Re₂SSeTe₂ (space group P3m1)
functional: PBEsol
remark: doubtful: it includes the strain energy of another functional's geometry
ΔE_f: 0.1 eV per atom

MgNa2SnS4 (space group I-4)
functional: vdW-DF3-opt2
remark: doubtful: it relaxed to a cell whose proportions differ from the given one's by over 8%
electron effective mass: 0.34 m_e

Nb3W5 (space group Im-3m)
functional: vdW-DF2
remark: without LO-TO splitting
highest optical phonon frequency at Γ: 240 cm-1

CsI (space group Fm-3m)
functional: PET-OMAD-S (machine-learned potential)
B_0: 9 GPa
expt.: CsI (cubic, Pm-3m): bulk modulus 13 GPa (293 K, polycrystalline average calculated from single-crystal elastic data)

K₂MoF₅ (space group P4/mmm)
functional: LDA
remark: not the ground state
magnetization M: 0.4 Bohr magnetons per atom

CoNiPd (space group Imm2)
functional: PBEsol
remark: without LO-TO splitting
highest optical phonon frequency at Γ: 253 cm-1

LuScAs₂O₈ (space group I-4m2), shear strain of +3% between the [001] and [100] directions
functional: HSE06
calculated E_g (direct): 5.939 eV

PdPt₂Bi₂ (space group R-3m), -2% biaxial strain parallel to (0001)
functional: PBEsol
lowest zone-center optical phonon frequency (negative if imaginary): 84.62 cm-1

YCuTe₂O₈ (space group P-1)
functional: r2SCAN
density of electronic states g(E) within roughly 0.4 eV on either side of the Fermi level: 0.196 states/eV per atom
Voigt–Reuss–Hill shear modulus: 48.26 GPa
Hill Young's modulus E_H: 123.4 GPa
Poisson's ratio (Hill): 0.278
longitudinal wave speed c_L in a polycrystal: 5.221 km/s
S-wave velocity of the polycrystalline material: 2.894 km/s

Al2PSb (space group R3m), at 4 GPa
functional: PBEsol
calculated band gap: 0.3 eV

AlBNSb (space group Pmm2)
functional: r2SCAN
density of electronic states g(E) within roughly 0.2 eV on either side of the Fermi level: 0.231 states/eV per atom
⟨v_F⟩: 7.471 10⁵ m/s

In2Se5S (space group P1)
functional: optB86b-vdW
remark: doubtful: it includes the strain energy of another functional's geometry
ΔE_mix vs. P1 InSe₃ and P1 InS₃: -5.971 meV per atom

monoclinic wolframite-type CuWO4 (space group P2/c)
functional: HSE06
remark: not the ground state
lowest zone-center optical phonon frequency (negative if imaginary): 93.41 cm-1

CdI2-type nickel(IV) oxide
functional: r2SCAN+D3(BJ)
a: 2.780 Å
length of lattice vector c: 4.351 Å
theoretical density: 5.170 g/cm³
mean nearest-neighbour (NN) spacing: 1.861 Å
shortest bond length from O to its first coordination sphere: 1.861 Å
distance from O to its farthest first-shell neighbor: 1.861 Å

VSnS₂Se₂ (space group P-3m1)
functional: HSE06+D3(BJ)
Voigt–Reuss–Hill shear modulus: 20.99 GPa
Hill Young's modulus E_H: 55.18 GPa
elastic stiffness constant C11: 119.2 GPa
elastic stiffness constant C12: 68.79 GPa
elastic stiffness constant C13: 24.69 GPa
elastic stiffness constant C33: 46.27 GPa

V₄CrMo₅ (space group Amm2)
functional: PBEsol
ΔE_f: -0.1 eV per atom

Zn₄SSe₂Te (space group I-4)
functional: r2SCAN
mean electronic dielectric constant ε_∞: 6.580
long-wavelength index of refraction (isotropic average): 2.565

BaMnRhP2 (space group I-4m2)
functional: PBEsol+DMFT
calculated band gap: 0.0 eV

CaCoS2O8 (space group C2/m)
functional: PBEsol
remark: without LO-TO splitting
highest optical phonon frequency at Γ: 1195 cm-1

ruthenium oxide (RuO₂) (space group P4₂/mnm), +1% uniaxial strain parallel to [100]
functional: r2SCAN+SOC
atomic volume: 10 A^3/atom
expt.: unstrained RuO2 (P42/mnm): volume 10.45 Å³/atom (diffraction)

BaPtAu₄ (space group Cmmm)
functional: HSE06
B_0: 102 GPa

ordered CdS₀.₂Se₀.₈ (space group R3m)
functional: PET-OMat-S (machine-learned potential)
remark: without LO-TO splitting
highest optical phonon frequency at Γ: 258 cm-1

Cd3BeS3Te (space group P3m1)
functional: r2SCAN
ΔE_f: -0.7 eV per atom

Ga₄SiO₈ (space group C2/m)
functional: r2SCAN
theoretical density: 5.316 g/cm³
mean nearest-neighbour (NN) spacing: 1.819 Å
a: 12.29 Å
b-axis lattice constant: 2.942 Å
length of lattice vector c: 9.311 Å
conventional-cell β: 126.2 deg